First-principles data

## Li5TaS5 in C2/m, no. 12
LAK results
calculated E_gap: 1.33 eV

## Co4GeSi3 in R3, +1% uniaxial strain along [11-20]
DFT-LDA results
volume: 10.7 Å3/atom

## HgZn3Se2Te2 in Pmm2, +1.5% uniaxial strain along [100], other dimensions held
GGA-PBEsol results
total energy per atom referenced to zero strain: 1.458 meV atom⁻¹
longitudinal stress in uniaxial tension (+) or compression (−): 1.281 GPa

## PbSiCSn in P3m1, no. 156
DFT-LDA results
remark: doubtful: it includes the strain energy of another functional's geometry
formation enthalpy: 0.38 eV/atom

## NaFeAs in P4/nmm, no. 129
GGA-PBE results
a-axis lattice constant: 3.954 angstrom
length of lattice vector c: 6.981 angstrom
density: 4.678 g/cm³
⟨d_NN⟩: 2.596 angstrom
minimum first-shell coordination distance d_min of Na: 3.001 angstrom
longest Na bond length in the first coordination shell: 3.196 angstrom
expt.: a = 3.949, c = 7.04 Å (tetragonal, powder, diffraction)

## rutile TiO2
GGA-PBEsol results
remark: without LO-TO splitting
maximum zone-center phonon frequency (no LO-TO splitting): 794 cm^-1
expt.: highest zone-centre phonon 826 cm⁻¹ (rutile, Raman-active B2g mode)

## zinc-blende AlAs in F-43m
TPSS results
ν (Hill average): 0.257
estimated Vickers hardness (empirical correlation): 6.174 GPa
longitudinal acoustic velocity (polycrystalline average): 5.863 km s⁻¹
transverse elastic wave velocity in the polycrystal: 3.352 km s⁻¹
Θ_D (elastic): 388.5 K
expt.: Poisson's ratio 0.27, Vickers hardness 5 GPa (zincblende), longitudinal speed of sound 5.7 km/s (approximate, derived from GaAs/AlAs superlattice line frequencies with elastic model, along growth axis, Raman folded acoustic phonons), Debye temperature 417 K (sphalerite)

## reidite (ZrSiO4) in I4_1/a, no. 88, ε_biax = -1% in the (001) plane
WC results
calculated E_g^dir: 4.234 eV

## WSeTe, 2D form, +2.25% uniaxial strain along the shortest lattice vector
r2SCAN meta-GGA results
remark: doubtful
electron affinity (EA): 4.22 eV

## AgCrZrSe4 in P2/m
SevenNet-l3i5 (machine-learned potential) results
modulus of rigidity (Hill average): 12.67 GPa
polycrystalline Young's modulus (Hill): 34.73 GPa
ν (Hill average): 0.370
longitudinal acoustic velocity (polycrystalline average): 3.299 km s⁻¹
transverse elastic wave velocity in the polycrystal: 1.497 km s⁻¹
Θ_D (elastic): 174.7 K

## B4P2AsSb in R3m, no. 160
PW91 results
calculated E_gap: 0.40 eV

## TiNbCo4Al2 in P-4m2, no. 115
PW91 results
remark: doubtful: it includes the strain energy of another functional's geometry
formation enthalpy: -0.33 eV/atom